Simulation summary

HSE06 predicts that triclinic Mg2B2O5 has a calculated least direct gap of 7.34 eV.

r²SCAN+rVV10 predicts that hexagonal RbNa2Nb3O9 [P6mm] (remark: without LO-TO splitting) has a highest zone-center phonon frequency of 846 cm-1.

PBEsol gives orthorhombic Ba2PdTe4 [Immm] a density of 5.93 g/cm³ and a states at Fermi level of 0.22 per eV per atom.

r2SCAN predicts that tetragonal BaCd2As2 [I4/mmm] has a volume of 27 Å³/atom.

r2SCAN predicts that tetragonal Ti2ZnB2 [P4/mbm] has a density of 5.52 g/cm³, an energy above competing phases of 123 meV/atom, a cohesive energy of 5.30 eV/atom and a states at Fermi level of 0.29 per eV per atom.

anisotropic Eliashberg theory in PBEsol gives cubic LiCaAuSn [F-43m] a superconducting temperature by anisotropic Eliashberg theory of 0.0 K.

HSE06 gives trigonal CdTc2O8 [P-3m1] a calculated least direct gap of 4.96 eV.

r2SCAN predicts that rhombohedral LuInS2 [R-3m] has a calculated band gap of 1.0 eV.

r2SCAN predicts that rhombohedral GeSe [R3m] has a hole mass in the heaviest direction of 0.16 mₑ, a holes' distance to the next band at their edge of 2.52 eV, an electrons' least distance to the next band, among the states near their edge of 0.48 eV, a holes' least distance to the next band, among the states near their edge of 2.42 eV, a distance from the electrons' edge to the other spin's of 0.00 eV and a distance from the holes' edge to the other spin's of 0.00 eV.

r²SCAN+U gives cubic Ba2MgMoO6 [Fm-3m] a density of 6.14 g/cm³ and an energy above competing phases of -39 meV/atom.

the Bethe-Salpeter equation (on r²SCAN's bands) gives monoclinic K2AgVO5 [P21/m] a binding energy of the lowest singlet exciton by the Bethe-Salpeter equation of 1.692 eV, a height of the first bright exciton above the lowest singlet of 1085 meV, a separation of the lowest singlet from the first that isn't dark of 592 meV, a total oscillator strength of the first bright exciton of 1.39 per nm³, a best-polarised oscillator strength of the first bright exciton of 4.2 per nm³ and a height of the lowest singlet exciton above the lowest triplet of 330.6 meV.

r2SCAN predicts that rhombohedral AuSb4 [R-3m] has a mean absorption of a small sphere in water from 700 to 1350 nm of 2.2 μm² per μm³ and a mean absorption of a small sphere in water from 400 to 700 nm of 8.5 μm² per μm³.

r2SCAN predicts that orthorhombic Lu2O2IBr [Pmm2] has a mean electron effective mass of 0.50 m_e.

r²SCAN, fully quasi-harmonic gives wurtzite BeO [P63mc] a mean linear thermal expansion at 300 K in the full quasi-harmonic approximation by r2SCAN of 4.8 10⁻⁶/K. Experiment gives BeO (P63mc) a linear thermal expansion coefficient of 7.5 10⁻⁶/K (substrate ceramic).

r²SCAN+D4 gives rhombohedral ZrNCl [R-3m] a formation energy of -2.2 eV/atom.

r2SCAN predicts that NaCuO [I4/mmm] has a formation energy of -1.1 eV/atom.

PBEsol gives orthorhombic Cr2B a calculated band gap of 0.0 eV. In the lab, it shows a band gap of 0 eV (a metal, no gap).

r²SCAN+rVV10 predicts that rhombohedral AgTi3S6 [R-3] has a spin polarisation of the current, negative for the minority spin of 0.0 %, a root-mean-square Fermi velocity of 3.17 10⁵ m/s, a lowest plasma frequency of any direction of 1.26 eV, a resistivity times mean free path of 31.4 10⁻¹⁶ Ω m², a resistivity times mean free path, along the best axis of 23.5 10⁻¹⁶ Ω m² and a resistivity times mean free path, along the worst axis of 94.4 10⁻¹⁶ Ω m².

r2SCAN predicts that YbYIr4 [F-43m] has a formation energy of -0.8 eV/atom.

r2SCAN gives ZnAs2 [Pna21] a net magnetic moment of 0.0 μB/atom.

r²SCAN+rVV10 gives SnB2O3F2 [P31m] a density of 4.60 g/cm³, an energy above competing phases of -32 meV/atom and a cohesive energy of 5.87 eV/atom.

r2SCAN predicts that hexagonal Li8GeO6 [P63cm] has an electronic permittivity of 2.76, a lowest optical vibration at Γ of 120 cm⁻¹, a highest vibration at Γ, with the longitudinal shift of 820 cm⁻¹ and a mean frequency of the polar vibrations of 363 cm⁻¹.

r²SCAN+rVV10 gives monoclinic Y5PtTe4 [C2/m] a formation energy of -1.6 eV/atom.

r²SCAN+rVV10 predicts that tetragonal Ba3Mn2Cd4Sb6 [I4/mmm] has a volume of 30 Å³/atom.